Calculated properties

- tetragonal Fe4Co5Ni (space group P4/mmm), +3% uniaxial strain along [100], other dimensions held: r²SCAN density of states within about 0.2 eV of the Fermi level 0.520 states/eV per atom, spin polarisation near the Fermi level -46.09 %, largest spin moment on one atom 3.028 μB, energy relative to the unstrained cell 8.435 meV/atom, uniaxial stress, positive in tension 7.753 GPa
- hexagonal ScAl2As3 (space group P-6m2), on the lattice of ScAl2P3: DFT-LDA density of states within about 0.2 eV of the Fermi level 0.235 states/eV per atom
- hexagonal Ni4GeSi (space group P-6m2), at 12 GPa: GGA-PBE density of states within about 0.2 eV of the Fermi level 0.565 states/eV per atom
- HfZrTi2Se8, two-dimensional crystal: GGA-PBE (remark: doubtful) density of states within about 0.2 eV of the Fermi level 0.170 states/eV per atom
- hexagonal MgAu2Al (space group P63/mmc), -3% uniaxial strain along [0001]: GGA-PBE (remark: doubtful: the k-mesh, or the interpolation on it, may be too coarse) density of states within about 0.2 eV of the Fermi level 0.224 states/eV per atom
- rhombohedral In2NAs (space group R3m): GGA-PBEsol density of states within about 0.2 eV of the Fermi level 0.197 states/eV per atom, mean Fermi velocity 3.639 10⁵ m/s
- γ′-Ni3Al (space group Pm-3m), at 4 GPa: GGA-PBE density of states within about 0.2 eV of the Fermi level 0.874 states/eV per atom, mean Fermi velocity 2.414 10⁵ m/s, spin polarisation near the Fermi level -36.28 %, largest spin moment on one atom 0.240 μB; vs experiment: Ni3Al (cubic Cu3Au type (L1_2), Pm-3m) at ambient pressure: ordered moment 0.075 μB (for Ni, magnetisation)
- monoclinic TaSi4C5 (space group Cm): rev-vdW-DF2 density of states within about 0.2 eV of the Fermi level 0.297 states/eV per atom
- trigonal WTaSTe3 (space group P3m1), at 2 GPa: rev-vdW-DF2 density of states within about 0.2 eV of the Fermi level 0.791 states/eV per atom
- CuSn3O4 (space group P4mm): PBE+D3(BJ) density of states within about 0.2 eV of the Fermi level 0.214 states/eV per atom
- hexagonal ZrN (zirconium mononitride) (space group P63/mmc), +1% uniaxial strain along [0001]: r²SCAN density of states within about 0.2 eV of the Fermi level 0.333 states/eV per atom, mean Fermi velocity 4.916 10⁵ m/s, energy relative to the unstrained cell 1.858 meV/atom, uniaxial stress, positive in tension 4.795 GPa
- AgPdAl2 (space group Fm-3m), on the lattice of LiPdAl2: GGA-PBE density of states within about 0.2 eV of the Fermi level 0.199 states/eV per atom, mean Fermi velocity 12.70 10⁵ m/s
- B2 ScAl (space group Pm-3m): DFT-LDA density of states within about 0.2 eV of the Fermi level 0.376 states/eV per atom, mean Fermi velocity 4.511 10⁵ m/s, shear modulus (Hill average) 47.44 GPa, Young's modulus (Hill average) 120.3 GPa, elastic constant C11 104.8 GPa, elastic constant C12 77.45 GPa
- hexagonal Hf2Mo2CN3 (space group P-6m2): GGA-PBE density of states within about 0.2 eV of the Fermi level 0.493 states/eV per atom
- tetragonal Pb2RuTiO6 (space group I4/m): GGA-PBEsol density of states within about 0.2 eV of the Fermi level 0.314 states/eV per atom, spin polarisation near the Fermi level -52.43 %, largest spin moment on one atom 1.311 μB
- L12 HfRh3: RPBE density of states within about 0.2 eV of the Fermi level 0.946 states/eV per atom, mean Fermi velocity 4.066 10⁵ m/s
- NbTaSi2 (space group Pmm2): GGA-PBEsol density of states within about 0.2 eV of the Fermi level 0.383 states/eV per atom, mean Fermi velocity 6.819 10⁵ m/s
- tetragonal Hg2PbP2 (space group P-4m2), at 1.5 GPa: LAK density of states within about 0.2 eV of the Fermi level 0.383 states/eV per atom
- rhombohedral LaVO3 (lanthanum vanadite) (space group R-3c), on the lattice of LaNiO3: PBEsol+U density of states within about 0.2 eV of the Fermi level 0.523 states/eV per atom, spin polarisation near the Fermi level 100 %, largest spin moment on one atom 1.820 μB; vs experiment: unstrained LaVO3 (distorted perovskite, Pnma): ordered moment 1.3 μB (for V, neutron scattering)
- cubic NiFe2 (space group Fm-3m): GGA-PBEsol density of states within about 0.2 eV of the Fermi level 1.102 states/eV per atom, mean Fermi velocity 2.665 10⁵ m/s, spin polarisation near the Fermi level -74.15 %, largest spin moment on one atom 2.759 μB, elastic constant C11 180.3 GPa, elastic constant C12 140.8 GPa
- orthorhombic ThAl (space group Cmcm), +2.4% uniaxial strain along [100]: r²SCAN density of states within about 0.2 eV of the Fermi level 0.928 states/eV per atom, mean Fermi velocity 3.680 10⁵ m/s, energy relative to the unstrained cell 3.273 meV/atom, uniaxial stress, positive in tension 1.839 GPa
- cubic NaAu (sodium auride) (space group Fd-3m), on the lattice of NaIn: GGA-PBEsol density of states within about 0.2 eV of the Fermi level 0.345 states/eV per atom
- tetragonal Pt2CuIn (space group P4/mmm), -2% uniaxial strain along [100]: GGA-PBE density of states within about 0.2 eV of the Fermi level 0.280 states/eV per atom, energy relative to the unstrained cell 2.171 meV/atom, uniaxial stress, positive in tension -2.326 GPa
- orthorhombic LaMnSi2 (space group Cmcm), +1% biaxial strain in the (010) plane: GGA-PBE density of states within about 0.2 eV of the Fermi level 0.378 states/eV per atom, spin polarisation near the Fermi level -24.11 %, largest spin moment on one atom 2.131 μB; vs experiment: unstrained LaMnSi2 (Cmcm): ordered moment 2.07 μB (for Mn, 2 K, neutron powder diffraction)
- cubic MnAu (space group Pm-3m): DFT-LDA (remark: not the ground state) density of states within about 0.2 eV of the Fermi level 0.785 states/eV per atom, mean Fermi velocity 5.058 10⁵ m/s, spin polarisation near the Fermi level -56.32 %, largest spin moment on one atom 3.580 μB; vs experiment: MnAu (body-centred tetragonal, c/a < 1, P4/mmm): ordered moment 4.2 μB (for Mn)
- cubic HfSe2 (hafnium diselenide) (space group Fm-3m): GGA-PBEsol density of states within about 0.2 eV of the Fermi level 0.286 states/eV per atom, mean Fermi velocity 5.534 10⁵ m/s
- PtBi2 (space group P31m): GGA-PBE density of states within about 0.2 eV of the Fermi level 0.420 states/eV per atom
- B1 indium(III) nitride, +1.5% biaxial strain in the (001) plane, other dimensions held: DFT-LDA (remark: doubtful) density of states within about 0.2 eV of the Fermi level 0.026 states/eV per atom
- NaCl-type indium monotelluride: DFT-LDA density of states within about 0.2 eV of the Fermi level 0.462 states/eV per atom, mean Fermi velocity 10.08 10⁵ m/s
- cubic Zr3Cu (space group Pm-3m), -0.5% uniaxial strain along [111]: GGA-PBEsol density of states within about 0.2 eV of the Fermi level 1.207 states/eV per atom, mean Fermi velocity 3.015 10⁵ m/s, energy relative to the unstrained cell 0.133 meV/atom, uniaxial stress, positive in tension -0.425 GPa
- cubic Ba2NiWSe6 (space group Fm-3m): GGA-PBEsol density of states within about 0.2 eV of the Fermi level 0.695 states/eV per atom
- orthorhombic PtNiSi2 (space group Pmc21), -3% uniaxial strain along [001]: GGA-PBE density of states within about 0.2 eV of the Fermi level 0.261 states/eV per atom, energy relative to the unstrained cell 9.039 meV/atom, uniaxial stress, positive in tension -7.027 GPa